Simulation summary

r2SCAN run on orthorhombic iridium monosilicide, C(i) finished: C binding energy (one added atom) = -2.28 eV, ΔV_rel(C_i) = 13.0 Å^3, M_tot(host cell + one C atom) − M_tot(host cell) = 0.00 μB
band alignment in G0W0 (on r2SCAN's bands) run on β-NaFeO2-type zinc germanium dinitride, (010) slab, atoms: as cut finished: ionization energy (G0W0) = 7.15 eV, electron affinity from one-shot GW = 3.65 eV
r2SCAN run on yttrium bismuth tungsten oxide Y16Bi15WO48 [R3, no. 146] (remark: the magnetic order is undecided) finished: magnetic moment = 0.04 μB/atom
r2SCAN+rVV10 run on strontium palladium germanide Sr3PdGe3 [C2/m, no. 12] finished: elongation of the crystal's equilibrium form = 1.16, equilibrium morphology flatness = 1.09, fractional area of the dominant set of symmetry-equivalent faces on the Wulff polyhedron = 24 %, average surface energy γ_avg of the Wulff particle = 0.835 J/m2, nanoparticle formation energy (size 5 nm) = -0.566 eV/atom, particle sphericity from the Wulff construction = 0.93
r2SCAN run on α-BIBO, Va(O)^0 finished: total magnetic moment difference (cell with one vacancy minus perfect cell) = 0.00 μB
r2SCAN run on Ni15BeSi24 [P3m1], (20-21) surface, no spin finished: surface energy σ = 1.73 J/m2
r2SCAN run on niobium carbide Nb5C2 [C2/c, no. 15], (100) slab finished: surface energy σ = 2.54 J/m2
r2SCAN run on antiperovskite Nd3InN finished: volume per atom = 25.4 Å³ per atom; vs measured: volume = 24.70 Å³/atom (diffraction)